CdIn2GeAs4 [I-42m] | HSE06 | theoretical bandgap energy 0.47 eV
ordered In0.2Al0.8As [C2] | r2SCAN+rVV10 | theoretical bandgap energy 1.78 eV
LaNiO2 [C2/m] | r2SCANh | theoretical bandgap energy 2.60 eV
double perovskite La2MgGeO6 | HSE06 | theoretical bandgap energy 6.01 eV
rubidium auride [Fm-3m], start: HSE06 | GW (G₀W₀@HSE06) | theoretical bandgap energy 4.09 eV
Mn7As3 [P4] | r2SCAN+rVV10 | theoretical bandgap energy 0.00 eV
SrGa2GeSiO8 [P2_1/c], start: r²SCAN | GW (G₀W₀@r2SCAN) | theoretical bandgap energy 6.77 eV
Te2S5 [P2/c] | r2SCAN+rVV10 | theoretical bandgap energy 1.23 eV
RbSrBr3 [Cmcm] | HSE06 | theoretical bandgap energy 5.59 eV
Pd3SnO5 [Cmmm], non-spin-polarized | r2SCAN+rVV10 | theoretical bandgap energy 0.00 eV
Li2Si2O5·10H2O [Cc] | HSE06 | theoretical bandgap energy 3.98 eV
barium monoxide [F-43m] | DD-r2SCANH with spin-orbit coupling | theoretical bandgap energy 4.61 eV [measured: BaO (Fm-3m): band gap 3.95 eV]